We ran HSE06 on K replacing Sr in SnSr2O4 in No. 138 (1 in 8) and found that its calculated largest gap near EF is 3.761 eV, its calculated occupied-unoccupied gap is 0.059 eV, its net magnetic moment of the simulation cell (spin only) is 1 Bohr magnetons and its maximum site-projected spin moment is 0.369 Bohr magnetons. In experiments on undoped SnSr2O4 (Cmce), the optical gap is 4.6 eV (roughly, at an unstated temperature, by optical absorption).